First-principles data

When Sc2YInO6 [R3] is calculated with PBE (remark: doubtful: it includes the strain energy of another functional's geometry), the energy of mixing from ScInO3 and ScYO3 in the R3c structure is 9.293 meV/atom.

We ran r2SCAN+D4 on a neutral Te-on-Hg antisite (site 2 of 2) in ZnCd2Hg3S3Te3 [Cm] (36-atom cell, from the pure elements) (remark: doubtful: it includes the strain energy of another functional's geometry) and found that its formation energy is 1.82 eV.

When the (100) facet of Ga₂S₃ (gallium sulfide) [Imm2] (thickness t = 9.1 Å) is calculated with PBEsol+D3, the ionization potential is 5.83 eV.

When Sn substituting for As in Sb₃AsSe₃ [R3m] (substitution level 1/4) is calculated with SCAN, the calculated widest gap near the Fermi level is 1.396 eV and the calculated gap between filled and empty levels is 0.000 eV.

When the (0001) facet of MoSn₂ intermetallic [P6₂22] (thickness t = 12.3 Å) is calculated with LDA, the surface energy is 1.32 J/m2.

When Mg substituting for Na in NaHF₂ [I4/mcm] (substitution level 1/8) is calculated with PBEsol, the substitution energy is 2.31 eV.

We ran LDA on Al substituting for Zn (site 3 of 6) in MgZn₃O₄ (magnesium zinc oxide) [P3m1] (dopant: Al, 5.56%) and found that its calculated widest gap near the Fermi level is 0.775 eV and its calculated gap between filled and empty levels is 0.000 eV. In experiments on Mg0.25Zn0.75O (alloy, wurtzite, P63mc), the band gap is 3.8 eV (film, 300 K, optical absorption).

We ran PBEsol on Au substituting for Mg (site 2 of 2) in MgTiGeO₅ [Amm2] (substitution level 1/6) and found that its net spin moment of the cell is 1 μB and its largest spin moment on one atom is 0.378 μB.

We ran LDA on AlGaO3 [Pm] and found that its calculated band gap is 2.80 eV. In experiments on AlGaO3 (alloy, R-3c), the band gap is 6.45 eV (film, XPS energy-loss onset).

When Cs₂TeBr₃Cl₃ [Fmm2] is calculated with PBEsol, the mean distance from Br to its nearest neighbour is 2.705 Å.

We ran PBE on the (100) facet of VTaO₄ (vanadium tantalum oxide) [Cmmm] (thickness t = 6.6 Å) and found that its surface energy is 0.77 J/m2.

We ran PET-OMat-S (machine-learned potential) on InP (indium phosphide) and found that its shear modulus (Hill average) is 30.77 GPa, its Young's modulus (Hill average) is 78.51 GPa, its elastic constant C11 is 85.07 GPa, its elastic constant C12 is 44.97 GPa, its elastic constant C44 is 41.00 GPa and its Poisson's ratio (Hill average) is 0.276. In experiments on it, the shear modulus is 34 GPa, the Young's modulus is 89 GPa, the C11 is 102.2 GPa (single crystal, 298 K), the C12 is 57.6 GPa (single crystal, 298 K), the C44 is 46 GPa (single crystal, 298 K) and the Poisson's ratio is 0.36.

When the (100) facet of Te₅Se [P2] (thickness t = 5.8 Å) is calculated with PBE+D3, the ionization potential is 5.31 eV.

We ran PBEsol on the (100) surface of YAlSi [Cmcm] (4.0 Å film) and found that its density of states within about 0.2 eV of the Fermi level is 0.491 states/eV per atom.

We ran AM05 on a neutral missing Ti atom in cubic SrTiO₃ (35 atoms/cell) (remark: doubtful) and found that its net spin moment of the cell is 4 μB.

When Sr substituting for Rb (site 1 of 2) in Rb₂SBr₃I₃ [R3m] (dopant: Sr, 25%) is calculated with revPBE+D3(BJ) (remark: doubtful), the net spin moment of the cell is 0.097 μB and the largest spin moment on one atom is 0.040 μB.

When the (112̄0) facet of Mg₂CdZnO₄ (magnesium cadmium zinc oxide) [P3m1] (thickness t = 4.9 Å) is calculated with PBE0@PBE, the calculated smallest direct gap is 4.184 eV.

When a neutral Cl interstitial in ZrCl₃ (zirconium chloride) [P6₃/mcm] (24 atoms/cell) is calculated with r2SCAN+D3(BJ), the largest shift of a host atom is 0.895 Å.

We ran r2SCAN on As substituting for Te (next to 3 W) in WMoS₃Te [P3m1] (dopant: As, 16.7%) (remark: doubtful) and found that its net spin moment of the cell is 0.377 μB and its largest spin moment on one atom is 0.086 μB.

We ran PBEsol on a neutral H interstitial in Pb2SSe [R-3m] (under +1.5% of biaxial strain in the (0001) plane ({111} on the underlying cubic axes), 28-atom cell, from the pure elements) (remark: doubtful) and found that its formation energy is 0.50 eV.

We ran PBEsol on a neutral Cu interstitial in Si2CGe [P3m1] (32-atom cell) and found that its density of states within about 0.4 eV of the Fermi level is 0.172 states/eV per atom.

When a neutral missing N atom in willemite-II Si₃N₄ (supercell size: 28 atoms, chemical potential limit: N-rich) is calculated with r2SCAN (remark: doubtful: it includes the strain energy of another functional's geometry), the formation energy is 5.90 eV.

When the (010) facet of TaNb₃AsP₃ [Cm] (thickness t = 5.0 Å) is calculated with PBE, the work function is 4.56 eV.

We ran LAK on the (100) facet of IrSbS [Pmn2₁] (thickness t = 9.6 Å) and found that its electron affinity is 4.93 eV.